Simulation summary

DFT (r2SCAN) gives the (11-20) surface of ordered Rb0.5K2.5As in P3m1, no. 156 (11.5 Å thick film) an ionisation energy of 2.32 eV.
DFT (PBEsol) gives Al_Sn (site 2 of 4) in Sn4GeSi7 in P1, no. 1 (1 out of 12) a substitution energy E_sub of -0.11 eV.
r²SCAN+rVV10 predicts that H_i^{0} in LuLiTe2 in P-3m1, no. 164 (vs. pure elements, 36 atoms/cell) has a defect formation energy of 1.49 eV.
DFT (r2SCAN) predicts that the (001) surface of ZnInGa in C2/m (11.9 Å film) has a work function of 4.16 eV.
hybrid DFT (HSE06) gives Ni3W4 in Cm, no. 8 a density of states within about 0.2 eV of the Fermi energy of 0.605 states/eV per atom.
r²SCAN+rVV10 predicts that Ge substituting for N (next to 3 Zr) in Zr3Si3N8 in R3 (1 in 16) (remark: doubtful: it includes the strain energy of another functional's geometry) has a substitution energy E_sub of 7.13 eV.
vdW-DF3-opt1 predicts that Pd_Sn in chalcopyrite SnCdP2 (1 out of 8) has a substitution energy E_sub of 1.22 eV.
PBEsol+DMFT gives C_B (next to 1 B and 8 Fe) in Fe6B2Ge in Immm, no. 71 (1 out of 8) a largest long-lived d-shell local moment in the paramagnetic state of 1.150 μ_B and a largest instantaneous d-electron local moment of 2.025 μ_B.
SCAN+rVV10 gives As4Se3O4 in Amm2 a theoretical band-gap energy of 0.00 eV.
mBEEF predicts that S substituting for Te in LaAgSeTe in P21/c (1 in 8) (remark: doubtful: it includes the strain energy of another functional's geometry) has a substitution energy E_sub of -0.30 eV.
PET-OMAD-S (machine-learned potential) predicts that Vac_Se^{0} (site 3 of 5) in ordered Hf0.8Zr0.2SeTe in P3m1, no. 156 (vs. pure elements, 45 atoms/cell) (remark: doubtful: it includes the strain energy of another functional's geometry) has a defect formation energy of 3.05 eV.
DFT (PBEsol) predicts that Hf_Zr (3-fold site) in Zr3GeN2 in P63/mmc, no. 194 (1 out of 18) has a density of states within about 0.4 eV of the Fermi energy of 0.341 states/eV per atom.
hybrid DFT (HSE06) predicts that Vac_K^{0} in ordered Rb1.5K0.5AuSb in Pm, no. 6 (32 atoms/cell) (remark: doubtful: the k-mesh, or the interpolation on it, may be too coarse) has a theoretical largest energy gap near the Fermi level of 1.381 eV.
r²SCAN+D3(BJ)-ATM predicts that Cl_O in BiBa2KO in P2/m, no. 10 (1 out of 6) has a substitution energy E_sub of 1.50 eV.
DFT (PBEsol) predicts that RuCr3V3Mn in Pmmm, no. 47 has a mass density of 8.094 g cm⁻³, an average distance from each atom to its closest neighbor of 2.446 angstrom, a lattice constant a of 2.876 angstrom, a lattice parameter b of 4.081 angstrom, a c-axis lattice parameter of 8.127 angstrom and an average distance from V to its 8 nearest neighbors of 2.500 angstrom.
r²SCAN+SOC predicts that Vac_Sn^{0} (site 3 of 4) in ordered Si0.5Ge0.1Sn0.4 in Imm2, no. 44 (vs. pure elements, 30 atoms/cell) (remark: doubtful: it includes the strain energy of another functional's geometry) has a defect formation energy of 3.27 eV.
MS-B86bl gives Vac_Cu^{0} (site 3 of 3) in Cu4Sr2GeAs3 in P-4m2, no. 115 (30 atoms/cell) a density of states within about 0.4 eV of the Fermi energy of 0.334 states/eV per atom.
DFT (r2SCAN) predicts that the (110) surface of InKCs2Cl6 in Fm-3m, no. 225 (11.5 Å thick film) has an ionisation energy of 6.92 eV.
hybrid DFT (HSE06) predicts that Bi2Sr2Ba2S in I4/mmm, no. 139 has an average electron effective mass of 0.25 m_e.
r²SCAN+rVV10 gives MnCo2Ge in I4/mmm a total magnetic moment per atom of 1.26 μ_B/atom. Experiment gives MnCo2Ge (L21 Heusler, Fm-3m) a saturation moment per atom of 1.246 μB (5 K, SQUID magnetometry).
DFT (r2SCAN) predicts that In2Pd in I4/mcm, no. 140 has a density of states within about 0.4 eV of the Fermi energy of 0.398 states/eV per atom.
PET-MAD-S 1.6+D3(BJ) (machine-learned potential) gives SnFr2I4 in I4/mmm, no. 139 a formation energy per atom of -1.46 eV per atom.
DFT (PBEsol) gives the (100) surface of InPd in C2/m, no. 12 (6.6 Å thick film) (remark: doubtful) a density of states within about 0.2 eV of the Fermi energy of 0.393 states/eV per atom.
EV93 gives the (0001) surface of SnInI3 in R-3, no. 148 (7.8 Å thick film) an ionisation energy of 4.57 eV.
rev-vdW-DF2 predicts that the (001) surface of PdPb2Cl6 in P21/c, no. 14 (4.0 Å thick film) (remark: doubtful: it includes the strain energy of another functional's geometry) has a specific surface energy of 0.22 J/m^2.
hybrid DFT (HSE06) gives Co_C^{0} in CuCoLa2C in P4/mmm, no. 123 (vs. pure elements, 30 atoms/cell) (remark: doubtful: it includes the strain energy of another functional's geometry) a defect formation energy of 3.18 eV.
MACE-MPA-0 (machine-learned potential) predicts that Vac_O^{0} in PtRb3O4 in I4/mmm, no. 139 (vs. pure elements, 32 atoms/cell) has a defect formation energy of 1.32 eV.
WC predicts that S substituting for O in Ca2LaBiO6 in R-3 (16.7% S) has a theoretical E_gap (HOMO-LUMO) of 1.464 eV.
hybrid DFT (HSE06) predicts that the (11-20) surface of CoSrAsO6 in P312, no. 149 (7.3 Å thick film) has a specific surface energy of 0.63 J/m^2.
evGW0@PBEsol gives the (001) surface of ullmannite-type IrSbSe (6.2 Å thick film) a theoretical band-gap energy of 0.87 eV.
GAM gives ZnY8Te4Se3 in R-3m, no. 166 a density of states within about 0.4 eV of the Fermi energy of 0.467 states/eV per atom.
PBEsol+SOC gives CsNaLi4Bi2 in P3m1 (remark: doubtful: it includes the strain energy of another functional's geometry) an energy relative to the composition-weighted average of CsNa5Bi2 and CsLi5Bi2 in their P3m1 forms of 4.366 meV per atom.